According to DFT (PBE), W₃Mn in Pm-3n (on the lattice of W3Re) has a density of states within about 0.2 eV of the Fermi energy of 0.960 states/eV per atom, an electron spin polarization in an energy window around E_F of 57.31 % and a highest spin magnetic moment among all atomic sites of 1.196 μB.
At the DFT (PBEsol) level, KEuHfNbO₆ in P4₂/mmc shows a ΔE_f of -2.98 eV/atom.
At the GLLB-SC level, SnPbO₃ in Amm2 (-1.2% biaxial strain in the (001) plane) shows a harmonic mean of the directional hole effective masses of 0.917 m_0.
According to MACE-MPA-0 (machine-learned potential), Al₄P₂BiSb in Pmm2 (+2.4% uniaxial strain along [010], other dimensions held) has a minimum optical phonon frequency ω_min at the Γ point (imaginary modes negative) of 56.97 cm⁻¹.
At the DFT (PBEsol) level, Cd₂ZnTe₃ in Imm2 shows a B_0 of 44 GPa.
According to hybrid DFT (HSE06), indium mononitride (at 1.5 GPa) has a computed smallest direct gap of 0.778 eV. Experimentally, InN (P63mc) at ambient pressure has a band gap of 0.67 eV (direct).
At the non-SCC DFTB (tight binding) level, silicon(IV) oxide in Cc shows a V/N of 14.3 Å^3/atom. In experiments on it, the volume is 14.65 Å³/atom (diffraction).
At the DFT (PBE) level, B₂AlGaO₆ in R-3 (at 15 GPa) shows a V/N of 8.0 Å^3/atom.
According to DFT (PBE), HfTiO4 in P21/m (at 6 GPa) (remark: doubtful) has an electron band mass of 3.03 m_0.
According to optB86b-vdW, CuSn₂ZnO₄ in P4mm has a density of states within about 0.2 eV of the Fermi energy of 0.235 states/eV per atom.
According to PET-OMAD-S (machine-learned potential), Pb2HfSnO6 in P4/mmm has a V/N of 13.7 Å^3/atom.
According to PET-OMAD-S (machine-learned potential), Pd5PtGe3 in Amm2 (+3% biaxial strain in the (001) plane, other dimensions held) has a strain energy per atom of 27.00 meV per atom and an average in-plane normal stress (+ tensile, − compressive) of 8.979 GPa.
At the PET-OMAD-S (machine-learned potential) level, GaAl₄Sb₅ in R3m (+1.5% biaxial strain in the (0001) plane) shows a strain energy per atom of 4.476 meV per atom and an average in-plane normal stress (+ tensile, − compressive) of 1.632 GPa.
According to DFT (PBE), W₂TeO₉ in Cmmm (-1.2% uniaxial strain along [100]) (remark: doubtful) has an electron band mass of 0.26 m_0.
According to HSE06@PBE, Sn₂CO₆ in C222 has a computed energy band gap of 3.39 eV.
At the PET-OMat-S (machine-learned potential) level, In₆Al₂N₇P in Cm shows a minimum optical phonon frequency ω_min at the Γ point (imaginary modes negative) of 47.09 cm⁻¹.